Calculated properties

With r2SCAN+D4, we obtain for rhombohedral ordered Cd₀.₈Hg₀.₂Se [R3m] (pressure: 8 GPa) a calculated band gap of 0.69 eV.

With GGA-PBEsol, we obtain for monoclinic MgLa₂TiO₆ [C2/m] (+2.4% uniaxial deformation along [001]) a static dielectric constant κ of 39.1. When unstrained MgLa2TiO6 (P21/c) is measured, the static permittivity is 28.4 (powder, Hakki-Coleman microwave resonator).

With DD-RSH-CAM, we obtain for Cu2ZnSiS4 [Pc] (+2% uniaxial strain along [100]) a calculated minimum direct energy gap of 3.586 eV. Experiment gives unstrained Cu2ZnSiS4 (wurtz-stannite, Pmn21) a smallest direct gap of 3.39 eV (single crystal, E perpendicular to c, extrapolated to 0 K, piezoreflectance).

Calculations on rhombohedral Cs₃Rb₂CuSb₂ [R3̄m] with r2SCAN+D3(BJ)-ATM (remark: without LO-TO splitting) yield a maximum zone-center phonon frequency (no LO-TO splitting) of 235 1/cm.

With OFR2, we obtain for Ta2Si [I4/mcm] a cell volume per atom of 15.9 Å3/atom.

With r²SCAN, we obtain for orthorhombic ordered Cd₀.₂₅Zn₀.₇₅Te₀.₂₅S₀.₇₅ [Amm2] a cell volume per atom of 23.1 Å3/atom.

With PBEsol+DMFT, we obtain for orthorhombic Mn₂SnS₄ [Cmmm] a largest paramagnetic-state d-shell local moment at long times of 4.774 μ_B and a max. instantaneous d moment of 4.797 μ_B.

With GGA-PBEsol, we obtain for LaNiBi [F-43m] (+2.4% shear strain between [001] and [110]) a calculated band gap of 0.35 eV.

With r²SCAN, we obtain for hexagonal Ni₂GaSi [P6₃/mmc] a calculated band gap of 0.00 eV.

With HSE, we obtain for orthorhombic barium disilicide ((010)-plane biaxial strain: +1.6%, cell clamped out of plane) a calculated minimum direct energy gap of 1.563 eV. Experimentally, BaSi2 (Pnma) has a smallest direct gap of 1.39 eV (film, 500 nm, 295 K, direct absorption edge from photocurrent spectrum).

Calculations on tetragonal MgScRh [I4mm] with r²SCAN (remark: doubtful: two programs disagree under PBEsol) yield an orientationally averaged unscreened plasma frequency of 1.650 eV, a ħω_p,ab of 1.446 eV and an in-plane ρλ product of 87.29 10⁻¹⁶ Ω m².

Calculations on orthorhombic Cu₂MgTiS₂Se₂ [Fmm2] with r²SCAN (remark: without LO-TO splitting) yield a maximum zone-center phonon frequency (no LO-TO splitting) of 404 1/cm.

With r²SCAN, we obtain for rhombohedral cadmium sulfide [R3m] a static dielectric constant κ of 9.0. As measured, CdS (P63mc) has a static permittivity of 9.02 (300 K, for shear acoustic mode).

Calculations on B6AsN5 [P31m] with HSE yield a calculated band gap of 4.78 eV.

With GGA-PBEsol, we obtain for cubic Mg₂HfO₄ [Fd3̄m] (pressure: 12 GPa) a calculated minimum direct energy gap of 4.963 eV.

With r2SCAN+D3(BJ), we obtain for In3Ga5Se5S3 [P3m1] (at 4 GPa) a cell volume per atom of 22.9 Å3/atom.